Computed values

ZrSi3O8 in Fmm2, no. 42, +3% biaxial strain in the (100) plane; DFT (PBEsol); volume: 21.2 Å^3/atom
MgZnO2 in P3m1, no. 156; DFT-LDA; volume: 11.5 Å^3/atom
Eu4CoIn in F-43m, no. 216; PBE+U; volume: 32.2 Å^3/atom
Tl2Ba2CuO6 in I4/mmm, no. 139; PET-OMAD-S (machine-learned potential); volume: 15.6 Å^3/atom [observed: Tl2Ba2CuO6 (Cmce): volume = 15.87 Å³/atom (diffraction)]
Au10CdSn in C2, no. 5, -0.75% biaxial strain in the (001) plane; DFT (PBE); volume: 18.7 Å^3/atom
WTi2 in I4/mmm, no. 139; EAM (force field); volume: 17.0 Å^3/atom
WGe3O8 in C2, no. 5; DFT-LDA; volume: 14.0 Å^3/atom
Al2TeSe in P-6m2, no. 187; r2SCAN+D3(BJ); volume: 28.0 Å^3/atom